DFT results

Q: What does DFT-PBEsol give for CdZnGaAl2 (space group I4mm, No. 107)?
A: The resistivity times mean free path, ρλ (along c) is 26.17 10⁻¹⁶ Ω m².

Task: estimate the DFT-PBEsol result for Al3N2P (space group Imm2, No. 44) (biaxial ε_∥ = -0.8%, (001) plane).
Answer: lowest optical phonon at the zone centre (negative if imaginary) 174.7 cm⁻¹

When Hf3N4 (amorphous) is measured, the static permittivity is 30 (film, grown by atomic layer deposition).
Task: estimate the DFT-r2SCAN result for hafnium(IV) nitride (Hf3N4) (space group C2/m, No. 12) (biaxial ε_∥ = -1.5%, (001) plane) (remark: doubtful).
Answer: static permittivity 37.9

Q: What does r2SCAN+D3(BJ) give for C2BiO3 (space group C2/m, No. 12) (biaxial ε_∥ = -1.6%, (100) plane)?
A: The lowest optical phonon at the zone centre (negative if imaginary) is 40.07 cm⁻¹.

Q: What does DFT-PBEsol give for CaNiCuSi (space group P63mc, No. 186)?
A: The elastic constant C33 is 111.6 GPa, the elastic constant C44 is 24.68 GPa, the Poisson's ratio (Hill average) is 0.270, the longitudinal speed of sound in a polycrystal is 5.495 km/s, the transverse speed of sound in a polycrystal is 3.084 km/s and the elastic Debye temperature is 398.2 K.

In experiments on unstrained GeO2 (rutile, P42/mnm), the optical gap is 5.35 eV (direct-allowed transition).
Q: What does GW (G0W0 from HSE06) give for rutile germania (+2% uniaxial strain parallel to [001])?
A: The theoretical band gap is 4.49 eV.

Q: What does GLLB-SC give for OsGa3 (space group P42/mnm)?
A: The theoretical band gap is 1.16 eV.

Q: What does rVV10 give for Hf3S5Te (space group P3m1, No. 156)?
A: The elastic constant C33 is 42.43 GPa, the elastic constant C44 is 9.77 GPa and the Poisson's ratio (Hill average) is 0.242.

Task: estimate the PET-OMAD-S (machine-learned potential) result for Zn5GaSn (space group P4/mmm, No. 123) (remark: without LO-TO splitting).
Answer: top optical phonon 194 cm-1

Task: estimate the AK13 result for Lu2ZrO5 (space group C2/c).
Answer: theoretical smallest direct gap 4.846 eV

Task: estimate the DFT-r2SCAN result for MgLaZn2Cd (space group I-4m2, No. 119).
Answer: density of states within about 0.2 eV of the Fermi level 0.765 states/eV per atom, Drude plasma energy (mean over directions) 4.915 eV, Drude plasma energy (in the basal plane) 5.274 eV, Drude plasma energy (along c) 4.102 eV, resistivity times mean free path, ρλ (mean over directions) 11.27 10⁻¹⁶ Ω m² and resistivity times mean free path, ρλ (in the basal plane) 9.710 10⁻¹⁶ Ω m²

Q: What does optB86b-vdW give for Nb2Ti2CN2 (space group Imm2, No. 44)?
A: The density of states within about 0.2 eV of the Fermi level is 0.481 states/eV per atom.

Task: estimate the DFT-r2SCAN result for Ba4MgSe5 (space group R-3m, No. 166) (remark: without LO-TO splitting).
Answer: top optical phonon 237 cm-1

When unstrained CaF2 (Fm-3m) is measured, the band gap is 12.1 eV.
Task: estimate the DFT-r2SCAN result for CaF2 (space group Fm-3m) (-0.75% uniaxial strain along [111]).
Answer: theoretical band gap 8.00 eV

Task: estimate the DFT-HSE06 result for Y2Ni2Ga (space group Immm, No. 71) (biaxial ε_∥ = +1.5%, (001) plane) (remark: without LO-TO splitting).
Answer: top optical phonon 186 cm-1

Q: What does DFT-PBEsol give for CsAuSe3 (space group C2/c) (+3.6% shear strain between [001] and [010]) (remark: doubtful)?
A: The mean electronic relative permittivity is 8.650 and the long-wavelength refractive index (mean over directions) is 2.941.

Task: estimate the DFT-PBEsol result for Mn2NiPt9 (space group P-3m1, No. 164) ((0001) plane strained biaxially by +2.4%, remaining dimensions unchanged).
Answer: mean distance to the nearest neighbour 2.738 Å, shortest distance from Ni to its first shell of neighbours 2.739 Å and longest distance from Ni to its first shell of neighbours 2.792 Å

Task: estimate the SevenNet-l3i5 (machine-learned potential) result for MgCdHg2S4 (space group Cm) (remark: without LO-TO splitting).
Answer: top optical phonon 307 cm-1

Q: What does rev-vdW-DF2 give for Ta5VCN5 (space group P3m1)?
A: The density of states within about 0.4 eV of the Fermi level is 0.295 states/eV per atom.

Q: What does MS2 give for K3La3S3TeSe2 (space group Cm, No. 8)?
A: The hole mass (harmonic mean over directions) is 0.841 m_e.

Task: estimate the DFT-HSE06 result for Ca2ZnNi2 (space group Immm, No. 71) ((100) plane strained biaxially by +1.6%, remaining dimensions unchanged) (remark: without LO-TO splitting).
Answer: top optical phonon 201 cm-1

Task: estimate the optB88-vdW result for Al3BN2P2 (space group P-4m2) (+1.6% biaxial strain in the (001) plane).
Answer: volume 13.3 Å³/atom

Q: What does DFT-PBEsol give for PtNi5 (space group Cmmm, No. 65) (remark: without LO-TO splitting)?
A: The top optical phonon is 277 cm-1.

Q: What does WC give for LaBiRuAlO6 (space group R3, No. 146)?
A: The net moment is 0.10 μB/atom.

Task: estimate the DFT (LDA) result for MnHfSb2 (space group P-3m1).
Answer: net moment 0.93 μB/atom

Q: What does DFT-HSE06 give for Ca2Au2PAs (space group P3m1) (at 4 GPa) (remark: without LO-TO splitting)?
A: The top optical phonon is 249 cm-1.

Q: What does DFT-PBEsol give for CaLa2Ga3 (space group P4/mmm, No. 123) (-1.2% uniaxial strain parallel to [001]) (remark: without LO-TO splitting)?
A: The top optical phonon is 181 cm-1.

Task: estimate the r2SCAN+D3(BJ)-ATM result for orthorhombic lanthanum yttrium oxide (space group Pnma, No. 62) (at 3 GPa).
Answer: volume 14.9 Å³/atom

Q: What does DFT-PBEsol give for Bi2S2Se (space group Immm, No. 71)?
A: The energy of formation is -0.33 eV/atom.

Q: What does vdW-DF-cx give for LiZrPdAl (space group F-43m, No. 216)?
A: The elastic constant C44 is 98.82 GPa, the Poisson's ratio (Hill average) is 0.255, the longitudinal speed of sound in a polycrystal is 5.982 km/s, the transverse speed of sound in a polycrystal is 3.429 km/s and the elastic Debye temperature is 450.9 K.

In the lab, Y3GaO6 (Cmc21) shows a band gap of 5.49 eV (powder, UV-visible absorption).
Q: What does DFT-HSE06 give for Y3GaO6 (space group Cmc21)?
A: The theoretical smallest direct gap is 5.609 eV.

Q: What does PET-OMat-S (machine-learned potential) give for α-Sn (space group Fd-3m) (+1.6% uniaxial strain along [001], other dimensions held)?
A: The energy relative to the unstrained cell is 1.334 meV/atom and the uniaxial stress, positive in tension is 0.693 GPa.